Simulation summary

DFT (PBEsol) predicts that FeB (Cmcm, no. 63) (remark: without LO-TO splitting) has a highest Γ-point phonon frequency of 745 cm^-1.

PET-OMat-S (machine-learned potential) predicts that CaMg2Al2 (I4/mmm) (remark: without LO-TO splitting) has a highest Γ-point phonon frequency of 353 cm^-1.

optPBE-vdW predicts that TiSiO₄ (P6₃mc, no. 186) (remark: without LO-TO splitting) has a highest Γ-point phonon frequency of 1108 cm^-1.

r2SCAN meta-GGA predicts that Cs₂Cd₂SnTe₄ (C2/m, no. 12) (under uniaxial strain of -2% in the [100] direction) (remark: without LO-TO splitting) has a highest Γ-point phonon frequency of 161 cm^-1.

When BaSi2 (orthorhombic, Pnma) is measured, the highest zone-centre phonon is 486 cm⁻¹ (film, Raman microscopy). HSE06 hybrid DFT gives trigonal BaSi₂ (P3̄m1, no. 164) ((101̄0) in-plane biaxial strain of -1.5%) (remark: without LO-TO splitting) a highest Γ-point phonon frequency of 425 cm^-1.

In experiments on CuBr (F-43m), the highest zone-centre phonon is 138 cm⁻¹ (single crystal, 80 K, Raman). DFT (PBEsol) predicts that γ-CuBr (F-43m) (remark: without LO-TO splitting) has a highest Γ-point phonon frequency of 145 cm^-1.

DFT (PBEsol) predicts that YInS₂ (R3̄m, no. 166) (remark: without LO-TO splitting) has a highest Γ-point phonon frequency of 260 cm^-1.

DFT (PBEsol) gives BaAg2S2 (I41/amd) (remark: without LO-TO splitting) a highest Γ-point phonon frequency of 343 cm^-1.

DFT (PBEsol) gives ordered Ta₂Si₀.₂₅Ge₀.₇₅ (P422, no. 89) (remark: without LO-TO splitting) a highest Γ-point phonon frequency of 403 cm^-1.

When unstrained CdTe (F-43m) is measured, the highest zone-centre phonon is 141 cm⁻¹ (Raman scattering). bond-order (force field) gives wurtzite CdTe (P6₃mc, no. 186) (under +3% shear between [112̄0] and [11̄00]) (remark: without LO-TO splitting) a highest Γ-point phonon frequency of 185 cm^-1.

HSE06+D3(BJ) gives H₃BOF₄ (P1̄, no. 2) (under 3 GPa) (remark: without LO-TO splitting) a highest Γ-point phonon frequency of 3328 cm^-1.

PET-OMAD-S (machine-learned potential) gives Li₂SnSTe₂ (P3m1, no. 156) (remark: without LO-TO splitting) a highest Γ-point phonon frequency of 302 cm^-1.

MACE-MPA-0 (machine-learned potential) predicts that Ti₃ZnGa₃Ge₂ (P6̄2m, no. 189) (remark: without LO-TO splitting) has a highest Γ-point phonon frequency of 250 cm^-1.

HSE06 hybrid DFT predicts that Ca₂CoPtN (P4/mmm, no. 123) (remark: without LO-TO splitting) has a highest Γ-point phonon frequency of 899 cm^-1.

DFT-LDA gives Ge₂Sb₂O (Cmc2₁, no. 36) (remark: doubtful: it relaxed to a cell whose proportions differ from the given one's by over 8%; without LO-TO splitting) a highest Γ-point phonon frequency of 579 cm^-1.

DFT-LDA gives MoW3Se8 (P-6m2) (remark: without LO-TO splitting) a highest Γ-point phonon frequency of 336 cm^-1.